{"compound": "matlockite-type SrFCl", "system": "-1.2% biaxial strain in the (001) plane", "method": "DFT (PBEsol)", "atomic volume [Å³ per atom]": 19.1, "observed": "unstrained SrFCl (P4/nmm): volume 19.74 Å³/atom (diffraction)"}
{"compound": "orthorhombic ordered In0.5Al0.5P0.5As0.5", "space_group": "No. 25", "method": "GW (G0W0@PBE)", "theoretical bandgap energy [eV]": 1.57}
{"compound": "monoclinic iron nickel phosphide (FeNiP)", "space_group": "No. 6", "system": "-2% biaxial strain in the (010) plane", "method": "DFT (PBEsol)", "magnetic moment per atom [μ_B/atom]": 0.37}
{"compound": "GaAlBi2", "space_group": "P3m1", "method": "DFT (PBE)", "density of states N(E) averaged over approximately EF ± 0.2 eV [states/eV per atom]": 0.035}